First-principles data

DFT (LDA) run on alpha-MgH2 (P42/mnm) finished: V/N = 9.7 Å³/atom; vs observed: volume 10.27 Å³/atom (diffraction)
DFT-PBEsol run on C (Fd-3m), at 9 GPa finished: V/N = 5.5 Å³/atom; vs observed: C (Fd-3m) at ambient pressure: volume 5.67 Å³/atom (313 K, diffraction)
DFT-PBEsol run on 3C-SiC (No. 216) finished: V/N = 10.4 Å³/atom; vs observed: volume 10.35 Å³/atom (diffraction)
DFT-PBE run on TiWN2 (No. 187) finished: V/N = 10.0 Å³/atom
DFT-r2SCAN run on LiScO2 (I41/amd) finished: V/N = 10.2 Å³/atom
Tersoff (force field) run on wurtzite ZnO (No. 186), +0.8% biaxial strain in the (0001) plane finished: V/N = 11.9 Å³/atom; vs observed: unstrained ZnO (P63mc): volume 11.90 Å³/atom (293 K, diffraction)
DFT (LDA) run on Sc2NiPd (No. 225) finished: V/N = 15.8 Å³/atom
GFN1-xTB (tight binding) run on ordered Sn0.5Ge0.5 (No. 216), +1.6% biaxial strain in the (001) plane finished: V/N = 28.6 Å³/atom
DFT-PBEsol run on ordered Ga0.5Al0.5P (No. 156), -1% uniaxial strain along [0001] finished: V/N = 20.2 Å³/atom
SevenNet-l3i5 (machine-learned potential) run on NiAs-type SnCu, +2.4% biaxial strain in the (0001) plane finished: V/N = 19.8 Å³/atom; vs observed: unstrained SnCu (P63/mmc): volume 19.33 Å³/atom (diffraction)
SevenNet-l3i5 (machine-learned potential) run on ceria (CeO2) (Fm-3m), -0.75% biaxial strain in the (001) plane finished: V/N = 13.5 Å³/atom; vs observed: unstrained CeO2 (Fm-3m): volume 13.19 Å³/atom (295 K, diffraction)
CHGNet 0.3.0 (machine-learned potential) run on Ta3Mo (No. 123) finished: V/N = 17.6 Å³/atom
DFT-r2SCAN run on VNbCN (No. 25) finished: V/N = 10.0 Å³/atom
MACE-MPA-0 (machine-learned potential) run on alpha-GeTe, at 2 GPa finished: V/N = 26.6 Å³/atom; vs observed: GeTe (Fm-3m) at ambient pressure: volume 27.16 Å³/atom (diffraction)
DFT-PBEsol run on rock-salt KCl, at 4 GPa finished: V/N = 26.3 Å³/atom; vs observed: KCl (Fm-3m) at ambient pressure: volume 30.94 Å³/atom (diffraction)
PET-MAD-S 1.6 (machine-learned potential) run on Cr3Si-type Nb3Sb finished: V/N = 18.5 Å³/atom; vs observed: volume 18.19 Å³/atom (diffraction)
BKS (force field) run on low quartz (SiO2) finished: V/N = 12.7 Å³/atom; vs observed: volume 12.58 Å³/atom (diffraction)
PET-MAD-S 1.6 (machine-learned potential) run on AlB2-type TiB2, +1.2% uniaxial strain along [1-100] finished: V/N = 8.6 Å³/atom; vs observed: unstrained TiB2 (P6/mmm): volume 8.59 Å³/atom (diffraction)
CHGNet 0.3.0 (machine-learned potential) run on B2 LuAu (No. 221), +3% biaxial strain in the (001) plane finished: V/N = 22.4 Å³/atom; vs observed: unstrained LuAu (Pm-3m): volume 21.35 Å³/atom (diffraction)
DFT (LDA) run on YHg (Pm-3m) finished: V/N = 23.8 Å³/atom; vs observed: volume 24.92 Å³/atom (diffraction)
MACE-MPA-0 (machine-learned potential) run on Ta2NbC3 (I4/mmm) finished: V/N = 11.3 Å³/atom
PBE+D3(BJ) run on rhombohedral Sb (R-3m), +1% uniaxial strain along [1-100] finished: V/N = 29.8 Å³/atom; vs observed: unstrained Sb (R-3m): volume 29.99 Å³/atom (78 K, diffraction)
DFT-PBE run on AlAg (No. 156) finished: V/N = 17.1 Å³/atom; vs observed: AlAg (R-3m): volume 17.18 Å³/atom (diffraction)
RPBE run on InAlPAs (Pmm2), -1% biaxial strain in the (001) plane finished: V/N = 25.2 Å³/atom
EAM (force field) run on 3C-Ag, at 15 GPa finished: V/N = 15.3 Å³/atom; vs observed: Ag (Fm-3m) at ambient pressure: volume 16.87 Å³/atom (diffraction)
DFT-PBEsol run on rutile SnO2 (No. 136), -2% biaxial strain in the (001) plane finished: V/N = 11.9 Å³/atom; vs observed: unstrained SnO2 (P42/mnm): volume 11.92 Å³/atom (diffraction)
DFT (LDA) run on PbS (F-43m) finished: V/N = 34.2 Å³/atom; vs observed: PbS (Fm-3m): volume 26.15 Å³/atom (diffraction)
DFT-PBEsol run on Li2CuSb (No. 216), -1% uniaxial strain along [111] finished: V/N = 15.2 Å³/atom
PET-OMat-S+D3(BJ) (machine-learned potential) run on B6As (No. 166) finished: V/N = 9.1 Å³/atom
PBE+SOC run on hexagonal InN, +2.4% uniaxial strain along [11-20] finished: V/N = 16.2 Å³/atom; vs observed: unstrained InN (P63mc): volume 15.39 Å³/atom (diffraction)
DFT-r2SCAN run on NbMo (Cmme) finished: V/N = 16.7 Å³/atom
DFT (LDA) run on BeTiSi (No. 194) finished: V/N = 12.1 Å³/atom